{"compound": "Bi₂Te₃ (bismuth telluride)", "space_group": "Cm", "method": "GFN1-xTB (tight binding)", "K0 [GPa]": 60, "experiment": "Bi2Te3 (alpha, rhombohedral tetradymite, R-3m): bulk modulus = 32.5 GPa"}
{"compound": "Au₃Rb₂CsSbAs", "space_group": "R3m", "method": "PBEsol", "K0 [GPa]": 20}
{"compound": "ReO3-type WO₃", "method": "PBEsol", "K0 [GPa]": 246, "experiment": "WO3 (P21/c): bulk modulus = 27 GPa"}
{"compound": "SrLa2", "space_group": "P-3m1", "method": "vdW-DF-C09", "K0 [GPa]": 23}
{"compound": "Sc₄PAsBiSb", "space_group": "Imma", "method": "PET-OMat-S (machine-learned potential)", "K0 [GPa]": 73}
{"compound": "Hf-Pd-Al compound HfPd₃Al₂", "space_group": "P3̄m1", "method": "SevenNet-0 (machine-learned potential)", "K0 [GPa]": 162}
{"compound": "NaMg₂AlS₄ (sodium magnesium aluminum sulfide)", "space_group": "I4̄2m", "method": "PBEsol", "K0 [GPa]": 45}
{"compound": "In4Ga3N7", "space_group": "I-4m2", "method": "MACE-MPA-0 (machine-learned potential)", "K0 [GPa]": 124}